Crystal & Space group & System & Functional & Remark & Result & experimental value \\
\hline
rhombohedral ordered Ga0.4Al0.6As0.8Sb0.2 & R3m, No. 160 & - & PET-OMat-S+D3(BJ) (machine-learned potential) & - & V/N 24 Å^3/atom & - \\
scandium chloride & - & sheet, same cell size and shape as FeCl3 & GGA-PBE & - & electron effective mass 1.71 m_e & - \\
trigonal AuCl6Cs2Mn & P-3m1, No. 164 & P = 8 GPa & PET-OMat-S (machine-learned potential) & - & V/N 23 Å^3/atom & - \\
trigonal ordered In0.5Ga0.5P0.5As0.5 & P3m1, No. 156 & (11-20) in-plane biaxial strain of +0.5% & GGA-PBEsol & - & lowest optical phonon frequency at Γ (imaginary shown as negative) 52.58 1/cm & - \\
rhombohedral magnesium germanium nitride & R3m, No. 160 & - & PET-OMat-S (machine-learned potential) & without LO-TO splitting & ω_max(Γ) 784 1/cm & - \\
orthorhombic CuInO & Cmme, No. 67 & - & GGA-PBEsol & - & D(E) averaged from about 0.4 eV below to about 0.4 eV above E_F 0.166 states/eV per atom & - \\
hexagonal ordered W0.5Mo0.5N & P63/mmc, No. 194 & (0001) in-plane biaxial strain of +1.5% & r²SCAN & - & D(E) averaged from about 0.2 eV below to about 0.2 eV above E_F 0.344 states/eV per atom; E(ε) − E(0) 10.19 meV per atom; mean in-plane stress (negative in compression) 10.51 GPa & - \\
bcc sodium & - & - & PET-MAD-S 1.6 (machine-learned potential) & - & V/N 38 Å^3/atom & volume = 39.49 Å³/atom (293 K, diffraction) \\
ScCoGe & Pnma & - & GGA-PBE & - & lattice parameter a 6.503 Å; lattice parameter b 4.069 Å; unit cell dimension c 7.012 Å & a = 6.482 Å (Guinier powder X-ray diffraction, on the paper's own axes) \\
rhombohedral CuOPtSe & R3m, No. 160 & - & PET-OMAD-S (machine-learned potential) & - & V/N 14 Å^3/atom & - \\
monoclinic N4Si2Zr & Pm, No. 6 & under uniaxial strain of -1% in the [100] direction & GFN1-xTB (tight binding) & - & calculated energy band gap 1.3 eV & - \\
orthorhombic ordered TiNCl0.5Br0.5 & Pmm2, No. 25 & (001) in-plane biaxial strain of -0.75% & DFT-LDA & - & lowest optical phonon frequency at Γ (imaginary shown as negative) 80.49 1/cm & - \\